{"formula": "AgGaTe2", "sg": "I-42d", "expt.": "volume = 29.51 Å³/atom (diffraction)", "xc": "LDA", "V/N [Å³/atom]": 29.0}
{"formula": "Sc2O", "sg": "P4/nmm, No. 129", "xc": "HSE06", "remark": "without LO-TO splitting", "ω_max(Γ) [cm^-1]": 396}
{"formula": "Zn3Hg2MgSe6", "sg": "P3m1, No. 156", "xc": "r2SCAN+D3(BJ)-ATM", "directionally averaged hole effective mass (harmonic mean) [mₑ]": 0.293}
{"formula": "V6AlZn", "sg": "Pm-3", "xc": "WC", "remark": "doubtful: it includes the strain energy of another functional's geometry", "E_f [eV atom⁻¹]": -0.06}
{"formula": "BeZn3STe3", "sg": "R3m", "xc": "r2SCAN", "calculated smallest direct gap [eV]": 1.122}
{"formula": "InGa3As4", "sg": "Pm", "case": "on the lattice of InGa3P4", "expt.": "In0.25Ga0.75As (alloy, F-43m): band gap = 1.18 eV (film, strained on GaAs, optical measurement)", "xc": "evGW0@r2SCAN", "calculated smallest direct gap [eV]": 1.601}
{"formula": "Ti2ZrNi", "sg": "P4/mmm", "xc": "HSE06", "Debye characteristic temperature from elastic data [K]": 400.9}
{"formula": "NbMoVCrC2", "sg": "P4mm", "xc": "PBEsol", "B_0 [GPa]": 278}
{"formula": "ZnHgSe2", "sg": "P3m1", "case": "on the lattice of CdHgSe2", "xc": "SevenNet-l3i5 (machine-learned potential)", "remark": "without LO-TO splitting", "ω_max(Γ) [cm^-1]": 167}
{"formula": "Ga4PAs2Sb", "sg": "Amm2, No. 38", "xc": "HSE06", "calculated smallest direct gap [eV]": 0.520, "directionally averaged hole effective mass (harmonic mean) [mₑ]": 0.133}
{"formula": "Ga3GdO6", "sg": "R3, No. 146", "xc": "HSE06", "B_0 [GPa]": 184}
{"formula": "ZnMg5Te6", "sg": "P-31m, No. 162", "xc": "PBEsol+SOC", "calculated energy band gap [eV]": 0.00}